Computed values

formula & space group & functional & volume [Å³ per atom] & experiment \\
\hline
TiI2F2 & R3 & r²SCAN+D4 & 28 & - \\
Li2AlVO4 & Imma & r²SCAN+U & 9 & - \\
Li2HgO2 & I4/mmm & r2SCAN & 14 & - \\
Y6NiAl2 & Fm-3m & r2SCAN & 28 & - \\
BaCuSi & P6_3/mmc & r2SCAN & 25 & - \\
Sr2CuReO6 & I4/m & r²SCANh & 13 & - \\
LiOH·2H2O & P1 & r2SCAN & 7 & - \\
TlNbWO6 & Ima2 & r2SCAN & 16 & - \\
NbI2 & I4/mmm & r²SCAN+rVV10 & 42 & - \\
Nb3VS6 & P6322 & r2SCAN & 18 & - \\
Re4CoB & I422 & r2SCAN & 12 & - \\
PtPb2 & Fm-3m & r2SCAN & 26 & - \\
KIr2O6 & Fd-3m & PBE & 14 & - \\
CaLuPt2P2 & P6_3/mmc & r2SCAN & 19 & - \\
LuAlN2 & R-3m & HSEsol & 11 & - \\
kesterite Cu2MnSnSe4 & - & r²SCAN+rVV10 & 23 & - \\
YPt2SnSi & P4/nmm & r2SCAN & 19 & - \\
NaAuO & I4/mmm & PBE & 18 & - \\
Ba6N3Te & P6_3/m & r2SCAN & 35 & - \\
TlCl2 & I41/a & r2SCAN & 32 & - \\
Li2HfN2 & R-3m & r2SCAN & 10 & - \\
Li3AgGe & P6_3/mmc & r²SCAN+rVV10 & 17 & - \\
Se4SCl2 & P1 & r²SCAN+rVV10 & 27 & - \\
NaHfI5 & P-1 & r2SCAN & 42 & - \\
GdZn2 & P6/mmm & PBE & 21 & - \\
IrO2 & P4_2/mnm & r2SCAN & 11 & volume = 10.68 Å³/atom (diffraction) \\
SrRh3B & Pm-3m & PBE & 16 & - \\
LiNiN & P4/mmm & r2SCAN & 11 & - \\
Na2FeO4 & Fd-3m & r²SCAN+U & 12 & - \\
RaBaPo2 & P-3m1 & r2SCAN & 49 & - \\
ErAu2 & I4/mmm & PBE & 21 & volume = 19.94 Å³/atom (diffraction) \\
KNdPdO3 & C2/m & PBE & 16 & volume = 15.45 Å³/atom (294 K, diffraction) \\